Computed values

t-selenium
functional: PBE+D3(BJ)
cell volume per atom: 24.2 Å3/atom
experimental value: volume = 27.10 Å³/atom (diffraction)

HfSe2 (space group P-3m1), on the lattice of HfS2
functional: r2SCAN
DOS within ~0.2 eV of EF: 0.048 states/eV per atom

ordered Sn0.25Si0.75 (space group P-4m2, no. 115)
functional: SCAN
theoretical band gap Eg: 0.39 eV

ordered Sn0.5Si0.5O2 (space group C2221, no. 20)
functional: LDA
enthalpy of formation: -2.22 eV/atom

sodium lanthanum gold oxide (NaLaAu4O8) (space group I-4, no. 82)
functional: MACE-MPA-0+D3(BJ) (machine-learned potential)
enthalpy of formation: -1.12 eV/atom

tin oxide (Sn5O6) (space group P21/c, no. 14)
functional: GLLB-SC
theoretical band gap Eg: 2.99 eV

hafnium niobium carbide (HfNbC2) (space group P4/mmm, no. 123), +1.6% biaxial strain in (100), no Poisson relaxation
functional: r2SCAN
DOS within ~0.2 eV of EF: 0.292 states/eV per atom
mean Fermi velocity ⟨vF⟩: 7.304 10⁵ m/s
total energy per atom referenced to zero strain: 12.60 meV atom⁻¹
half-trace of the in-plane stress tensor (compression negative): 10.46 GPa

MoSSe (space group P-6m2), +0.75% biaxial strain in the (0001) plane
functional: PBE+D3(BJ)
remark: without LO-TO splitting
highest optical phonon frequency at Γ: 452 cm⁻¹
experimental value: MoSSe (Janus 2H-type monolayer, P3m1): highest zone-centre phonon = 444 cm⁻¹ (monolayer, 10 K, Raman)